With derived from our DFT code (HSE06), and from the study of self-trapping (r²SCAN, with the carrier's self-interaction removed), we obtain for scheelite-type CaMoO4 (I41/a) a calculated band-gap energy reduced by the depth of the small hole polaron level of 3.51 eV.

With r2SCAN, we obtain for SrPdPb (Pnma, no. 62) a ΔH_f of -0.68 eV per atom.

Calculations on Si: silicon with 2 Pd and 1 H added, in charge state −1, structure b64bd4 with our DFT code (PBEsol) yield a relative energy (starting structure = 0) of 0.68 eV.

With r2SCAN, we obtain for ScPS (Cmce, no. 64) a V/N of 16.8 Å^3/atom.

With r2SCAN, we obtain for Sr3Sc2O6 (R-3c, no. 167) a ΔH_f of -3.38 eV per atom.

Calculations on 1 µm of GaAs, doped to 1e15 cm⁻³ with VASP (mBJ) yield a voltage at breakdown of 33.3 V, an electron ionization threshold energy of 2.98 eV, a v_drift of electrons at breakdown of 0.499 10⁷ cm/s and a field giving 10⁴ impact ionizations per hole per centimeter of 0.341 MV/cm.

Calculations on H in Rh with 2000 ppm Ir at 150 °C and +0.75 GPa with PBE (remark: positive pressure is hydrostatic tension) yield a migration energy E_m of 0.474 eV and a trap binding energy of -0.0125 eV.

Calculations on BaZnOSe (P63mc, no. 186) with r2SCAN yield a ΔH_f of -1.97 eV per atom.

Calculations on Cd2I3 (P-3m1, no. 164) with r²SCAN+rVV10 yield a calculated bandgap energy of 2.20 eV.

With r²SCAN+rVV10, we obtain for CsSb4O6Cl (P6/mmm, no. 191) a calculated lowest direct bandgap of 3.37 eV.

Calculations on diaspore-type scandium oxyhydroxide with r2SCAN yield a static dielectric constant for point-charge screening of 11.7.

Calculations on TbAl2 (P6/mmm) with r2SCAN yield a ΔH_f of -0.56 eV per atom.

Calculations on a (111)-oriented surface of Cu3Au-type ZrIr3 with PBE yield a workfunction of 4.70 eV.

With r²SCAN+D4, we obtain for zirconium disulfide (P63mc, no. 186) a sliding barrier ΔE_slide of 0.83 meV/Å^2 and an energy barrier for interlayer sliding at the more resistant gap if two exist of 0.83 meV/Å^2.

With r2SCAN, we obtain for a (100)-oriented surface of spinel lithium molybdate a surface energy of 0.47 J/m^2.

When CdCl2 (R-3m) is measured, the volume is 24.94 Å³/atom (diffraction). With r²SCAN+D4, we obtain for cadmium chloride (C2/m, no. 12) a V/N of 26.0 Å^3/atom.

Measurements on ReTeS (F-43m) find a volume of 21.11 Å³/atom (296 K, diffraction). Calculations on ReTeS (F-43m, no. 216) with r²SCAN+rVV10 yield a V/N of 21.3 Å^3/atom.

With VASP (PBE), we obtain for 1e15 cm⁻³ doped Ga2AsP of thickness 1.5 µm a voltage at breakdown of 50.6 V, a common logarithm of the tunnelling current at the onset of breakdown of -9.93 A/cm² and an electron ionization threshold energy of 2.55 eV.

Calculations on Bi(IO3)2Cl (C2, no. 5) with r2SCAN yield an electron band mass of 1.18 m₀.

Calculations on ZnTe:P ([P] = 10^17.62 cm⁻³, growth temperature 1000 °C, anion share 0.31) with HSE (33% exact exchange) defect energies with mass action yield a log₁₀ of the free-hole density n_h in cm⁻³ of 17.54, a log10 of the solid solubility limit in atoms/cm³ of 19.54 and a supersaturation in energy terms of -0.975 eV.

With r2SCAN, we obtain for LuOsB4 (Cmmm, no. 65) a calculated bandgap energy of 0.00 eV.

Calculations on RbIr2P2 (I4/mmm, no. 139) with r²SCAN+rVV10 yield a density ρ of 8.49 g cm⁻³, a cohesive energy of the solid of 5.34 eV per atom and a Fermi-level density of states of 0.22 per eV per atom.

Calculations on AcAlSi (Imma, no. 74) with r2SCAN yield a density ρ of 6.14 g cm⁻³, a cohesive energy of the solid of 4.52 eV per atom and a Fermi-level density of states of 0.224 per eV per atom.

With r2SCAN, we obtain for HfPtAl (P-62m, no. 189) a density ρ of 12.75 g cm⁻³, an energy above the convex hull of competing phases of 8 meV/atom, a cohesive energy of the solid of 6.32 eV per atom and a Fermi-level density of states of 0.66 per eV per atom.